Zr2N2O in I4/mmm | DFT (PBEsol) | elastic constant C33 272.5 GPa | elastic constant C44 17.68 GPa | Poisson's ratio (Hill average) 0.386 | longitudinal speed of sound in a polycrystal 6.964 km/s | transverse speed of sound in a polycrystal 3.001 km/s | elastic Debye temperature 388.5 K
iron silicide Fe₃Si in P6₃/mmc, (0001) surface, 4.1 Å thin film | DFT (r2SCAN) (remark: doubtful) | work function 4.7 eV
magnesium silicide Mg₂Si in Fm-3m, Sn atom occupying a Si lattice site, substituted fraction x = 1/16 | SevenNet-0 (machine-learned potential) | substitution energy -0.1 eV
chalcopyrite GaAgS₂ in I-42d, Bi atom occupying an Ag lattice site, doped with 25% bismuth | DFT (r2SCAN) | lattice constant a 5.942 Å | lattice constant c 10.31 Å | change in volume per atom 5.595 %
niobium telluride NbTe₂ in P6₃/mmc | PBEsol+DMFT | computed band gap 0.0 eV; vs measured: NbTe2 (C2/m): band gap = 0 eV (a metal, no gap)
trirutile-type Ta₂NiO₆, (100) surface, 4.7 Å thin film | hybrid DFT (HSE06) | largest spin moment on one atom 1.740 μB
yuanjiangite (SnAu), Ni atom occupying an Au lattice site, substituted fraction x = 1/16 | DFT (LDA) (remark: doubtful: it includes the strain energy of another functional's geometry) | substitution energy 0.0 eV
Sc₈Si₃Te₄Se in R-3m, Mo atom occupying a Sc lattice site (next to 3 Si and 3 Te), substituted fraction x = 1/16 | hybrid DFT (HSE06) | density of states within about 0.4 eV of the Fermi level 0.291 states/eV per atom